Crystal  Symmetry  Functional  Remark  Result  experimental value
HfZrTiSi₄SbSe  Amm2, No. 38  r2SCAN  -  average volume per atom 18 Å3/atom  -
Zn10Pt3O16  Pmmm  HSE06  -  theoretical direct gap E_g^dir 2.87 eV; D_calc 7.80 g/cc  -
SrPbS₂(001) slab  I4₁/amd, No. 141  r2SCAN+rVV10  -  E_surf 0.5 J/m^2  -
NaSr₃Be₃(BO₃)₃F₄(011̄2) slab  R3m, No. 160  r2SCAN  may be polar  E_surf 1.0 J/m^2  -
Ca₂PbSnSi₂O₁₀  P2₁/c, No. 14  r2SCAN  -  average volume per atom 13 Å3/atom  -
Au  P3̄m1, No. 164  r2SCAN+rVV10  -  average volume per atom 19 Å3/atom  Au (Fm-3m): volume = 16.88 Å³/atom (293 K, diffraction)
CuBe₃AlO₅  R3m, No. 160  r2SCAN  -  compression modulus 209 GPa  -
Fe₄CoAl  P4/mmm, No. 123  r2SCAN  -  average volume per atom 12 Å3/atom  -